DFT results

Calculations on Ba2YNbO6 [Fm-3m] with r²SCANh yield a mean atomic volume of 15.0 A^3/atom. Measurements on Ba2YNbO6 (Fm-3m) find a volume of 14.99 Å³/atom (diffraction).
With r2SCAN, we obtain for Ba$_{2}$Sc$_{2}$O$_{5}$ [No. 46] a mean atomic volume of 16.3 A^3/atom.
With r2SCAN, we obtain for ScPdZn [No. 63] a mean atomic volume of 17.1 A^3/atom.
With r2SCAN, we obtain for C14 ScFe2 [P63/mmc] a mean atomic volume of 14.6 A^3/atom. As measured, ScFe2 (Fd-3m) has a volume of 14.53 Å³/atom (diffraction).
Calculations on CsCuF$_{4}$ [No. 189] with HSE06 yield a mean atomic volume of 17.2 A^3/atom.
With r2SCAN, we obtain for Mn$_{2}$Ni$_{2}$AuSn$_{2}$ [No. 115] a mean atomic volume of 16.9 A^3/atom.
Calculations on Na$_{2}$Pt$_{3}$S$_{4}$ [No. 166] with HSE06 yield a mean atomic volume of 23.6 A^3/atom.
With r²SCAN+rVV10, we obtain for CaNbO$_{2}$N [No. 24] a mean atomic volume of 12.3 A^3/atom.
With r²SCAN+U, we obtain for Cs$_{3}$MnO$_{4}$ [No. 44] a mean atomic volume of 23.4 A^3/atom.
With r²SCAN+D4, we obtain for 2H-WTe$_{2}$ a mean atomic volume of 26.7 A^3/atom.
With r²SCAN+U, we obtain for CoMnF$_{8}$ [No. 12] a mean atomic volume of 11.6 A^3/atom.
Calculations on BiCuW2O8 [P-1] with HSE06 yield a mean atomic volume of 13.5 A^3/atom. In the lab, BiCuW2O8 (P1) shows a volume of 13.12 Å³/atom (diffraction).
Calculations on K$_{2}$Fe$_{6}$O$_{9}$ [No. 5] with r²SCAN+U yield a mean atomic volume of 15.0 A^3/atom.
Calculations on Cs$_{2}$AgCuBr$_{6}$ [No. 12] with HSEsol yield a mean atomic volume of 31.8 A^3/atom.
With r2SCAN, we obtain for orthorhombic LuNiO$_{3}$ a mean atomic volume of 10.2 A^3/atom. Experiment gives LuNiO3 (P21/c) a volume of 10.31 Å³/atom (diffraction).
With r2SCAN, we obtain for Cd$_{2}$B$_{2}$O$_{5}$ [No. 7] a mean atomic volume of 11.3 A^3/atom. Measurements on Cd2B2O5 (P1) find a volume of 11.68 Å³/atom (diffraction).